CrSnF₈ in Cmmm, no. 65 by r²SCAN+rVV10 (remark: the magnetic order is undecided) → maximum on-site magnetic moment 1.59 Bohr magnetons, volume magnetization μ0M 0.20 T, lowest energy among non-FM spin configurations, referenced to FM 0.0 meV per magnetic atom
SnV₂O₅ in Pmmn, no. 59 by r²SCAN+rVV10 → maximum on-site magnetic moment 0.69 Bohr magnetons, volume magnetization μ0M 0.00 T, lowest energy among non-FM spin configurations, referenced to FM -10 meV per magnetic atom
NaNiO₂ in P2/c, no. 13 by r²SCAN+U → maximum on-site magnetic moment 1.67 Bohr magnetons, volume magnetization μ0M 0.00 T, lowest energy among non-FM spin configurations, referenced to FM -1.4 meV per magnetic atom; vs experiment: NaNiO2 (monoclinic Jahn-Teller distorted layered structure, C2/m): ordered moment = 1 μB (powder, for Ni, neutron diffraction)
BeMnAlO₄ in P2₁2₁2₁, no. 19 by r²SCAN+U → maximum on-site magnetic moment 3.31 Bohr magnetons, volume magnetization μ0M 0.00 T, lowest energy among non-FM spin configurations, referenced to FM -2 meV per magnetic atom
CsMn₃O₆ in Cm, no. 8 by r²SCAN+U → maximum on-site magnetic moment 3.36 Bohr magnetons, volume magnetization μ0M 0.00 T, lowest energy among non-FM spin configurations, referenced to FM -8 meV per magnetic atom
GdPt₅ in F4̄3m, no. 216 by DFT (r2SCAN) (remark: the magnetic order is undecided) → maximum on-site magnetic moment 7.04 Bohr magnetons, volume magnetization μ0M 0.79 T, magnitude of the spin polarisation of the Fermi-level density of states 4 %, lowest energy among non-FM spin configurations, referenced to FM 2 meV per magnetic atom
TlMn₂F₆ in Fm3̄m, no. 225 by DFT (r2SCAN) → maximum on-site magnetic moment 3.85 Bohr magnetons, volume magnetization μ0M 0.79 T, magnitude of the spin polarisation of the Fermi-level density of states 100 %, lowest energy among non-FM spin configurations, referenced to FM 56 meV per magnetic atom
Mn4VS8 in F-43m by DFT (r2SCAN) → maximum on-site magnetic moment 3.63 Bohr magnetons, volume magnetization μ0M 0.80 T, magnitude of the spin polarisation of the Fermi-level density of states 100 %, lowest energy among non-FM spin configurations, referenced to FM 56 meV per magnetic atom
CaEuAs in R3m, no. 160 by DFT (r2SCAN) → maximum on-site magnetic moment 6.90 Bohr magnetons, volume magnetization μ0M 0.85 T, magnitude of the spin polarisation of the Fermi-level density of states 74 %, lowest energy among non-FM spin configurations, referenced to FM 5 meV per magnetic atom
monoclinic Cr₅Te₈ by DFT (PBE) → maximum on-site magnetic moment 3.06 Bohr magnetons, volume magnetization μ0M 0.51 T, magnitude of the spin polarisation of the Fermi-level density of states 67 %, lowest energy among non-FM spin configurations, referenced to FM 4 meV per magnetic atom; vs experiment: CrTe1.6 (alloy, C2/m): saturation moment per atom = 0.9231 μB (saturation magnetization)
MnSiB in Pmn2₁, no. 31 by DFT (PBE) → maximum on-site magnetic moment 0.54 Bohr magnetons, volume magnetization μ0M 0.00 T, magnitude of the spin polarisation of the Fermi-level density of states 0.0 %, lowest energy among non-FM spin configurations, referenced to FM -14 meV per magnetic atom
Mn₂NbO₃F₃ in P2₁, no. 4 by r²SCAN+U → maximum on-site magnetic moment 4.17 Bohr magnetons, volume magnetization μ0M 0.00 T, lowest energy among non-FM spin configurations, referenced to FM -17 meV per magnetic atom
VP₂O₇ in P2₁/m, no. 11 by DFT (PBE) → maximum on-site magnetic moment 0.75 Bohr magnetons, volume magnetization μ0M 0.00 T, lowest energy among non-FM spin configurations, referenced to FM -17 meV per magnetic atom
Ca₂LaFe₃O₈ in R3̄m, no. 166 by r²SCAN+U → maximum on-site magnetic moment 4.01 Bohr magnetons, volume magnetization μ0M 0.00 T, lowest energy among non-FM spin configurations, referenced to FM -11 meV per magnetic atom
o-LuMnO₃ by r²SCAN+U → maximum on-site magnetic moment 3.34 Bohr magnetons, volume magnetization μ0M 0.85 T, lowest energy among non-FM spin configurations, referenced to FM 5 meV per magnetic atom; vs experiment: ordered moment = 3.37 μB (for Mn, 8 K, neutron powder diffraction)
Cs2CrI3Br in Fmm2 by r²SCAN+U → maximum on-site magnetic moment 3.59 Bohr magnetons, volume magnetization μ0M 0.00 T, lowest energy among non-FM spin configurations, referenced to FM -1 meV per magnetic atom
CaFe₂Ge₂ in C2/m, no. 12 by DFT (PBE) → maximum on-site magnetic moment 1.81 Bohr magnetons, volume magnetization μ0M 0.00 T, magnitude of the spin polarisation of the Fermi-level density of states 0.0 %, lowest energy among non-FM spin configurations, referenced to FM -14 meV per magnetic atom
FeClF₂ in P4/mmm, no. 123 by r²SCAN+U → maximum on-site magnetic moment 3.96 Bohr magnetons, volume magnetization μ0M 0.00 T, lowest energy among non-FM spin configurations, referenced to FM -146 meV per magnetic atom
Ba₂ScRuO₆ in P4/mmm, no. 123 by DFT (r2SCAN) → maximum on-site magnetic moment 1.37 Bohr magnetons, volume magnetization μ0M 0.00 T, magnitude of the spin polarisation of the Fermi-level density of states 0.0 %, lowest energy among non-FM spin configurations, referenced to FM -69 meV per magnetic atom; vs experiment: Ba2ScRuO6 (Fm-3m): ordered moment = 2.04 μB (for Ru, 3 K, neutron powder diffraction)
NpPdSn in P6̄2m, no. 189 by DFT (PBE) → maximum on-site magnetic moment 3.70 Bohr magnetons, volume magnetization μ0M 0.70 T, magnitude of the spin polarisation of the Fermi-level density of states 78 %, lowest energy among non-FM spin configurations, referenced to FM 1 meV per magnetic atom
Cr₂SbO₆ in P4₂/mnm, no. 136 by DFT (PBE) → maximum on-site magnetic moment 2.04 Bohr magnetons, volume magnetization μ0M 0.61 T, magnitude of the spin polarisation of the Fermi-level density of states 100 %, lowest energy among non-FM spin configurations, referenced to FM 9 meV per magnetic atom
Mn₆FeAlSi₂ in P2₁, no. 4 by DFT (r2SCAN) (remark: the magnetic order is undecided) → maximum on-site magnetic moment 3.41 Bohr magnetons, volume magnetization μ0M 0.35 T, magnitude of the spin polarisation of the Fermi-level density of states 13 %
BaFe2O4 in P6322 by DFT (r2SCAN) → maximum on-site magnetic moment 3.44 Bohr magnetons, volume magnetization μ0M 0.00 T, lowest energy among non-FM spin configurations, referenced to FM -498 meV per magnetic atom; vs experiment: BaFe2O4 (Cmc21): ordered moment = 4.58 μB (for Fe)
CoB₉N₉ in R3m, no. 160 by DFT (r2SCAN) (remark: the magnetic order is undecided) → maximum on-site magnetic moment 2.10 Bohr magnetons, volume magnetization μ0M 0.24 T, magnitude of the spin polarisation of the Fermi-level density of states 57 %, lowest energy among non-FM spin configurations, referenced to FM 0.0 meV per magnetic atom
Li₂Ni₃F₁₂ in P312, no. 149 by DFT (r2SCAN) (remark: the magnetic order is undecided) → maximum on-site magnetic moment 1.61 Bohr magnetons, volume magnetization μ0M 0.14 T, lowest energy among non-FM spin configurations, referenced to FM 0.0 meV per magnetic atom
KLiMn2P2 in P4/nmm by DFT (r2SCAN) → maximum on-site magnetic moment 3.86 Bohr magnetons, volume magnetization μ0M 0.00 T, lowest energy among non-FM spin configurations, referenced to FM -491 meV per magnetic atom
Ni₄CrCl₁₀ in Pnnm, no. 58 by r²SCAN+U+rVV10 → maximum on-site magnetic moment 3.39 Bohr magnetons, volume magnetization μ0M 0.00 T, lowest energy among non-FM spin configurations, referenced to FM -54 meV per magnetic atom
RbVWBr₆ in P3, no. 143 by r²SCAN+U+rVV10 → maximum on-site magnetic moment 2.51 Bohr magnetons, volume magnetization μ0M 0.00 T, lowest energy among non-FM spin configurations, referenced to FM -145 meV per magnetic atom
CrMoBr6 in Fdd2 by r²SCAN+rVV10 → maximum on-site magnetic moment 2.74 Bohr magnetons, volume magnetization μ0M 0.00 T, lowest energy among non-FM spin configurations, referenced to FM -101 meV per magnetic atom
LiMnRuBr6 in P312 by r²SCAN+U (remark: the magnetic order is undecided) → maximum on-site magnetic moment 4.55 Bohr magnetons, volume magnetization μ0M 0.00 T, lowest energy among non-FM spin configurations, referenced to FM -1 meV per magnetic atom
LiNiFeV₂O₈ in Cm, no. 8 by r²SCAN+U → maximum on-site magnetic moment 3.99 Bohr magnetons, volume magnetization μ0M 0.00 T, lowest energy among non-FM spin configurations, referenced to FM -6 meV per magnetic atom
Sr₂TiVO₆ in Fm3̄m, no. 225 by DFT (r2SCAN) → maximum on-site magnetic moment 0.73 Bohr magnetons, volume magnetization μ0M 0.10 T, magnitude of the spin polarisation of the Fermi-level density of states 100 %, lowest energy among non-FM spin configurations, referenced to FM 31 meV per magnetic atom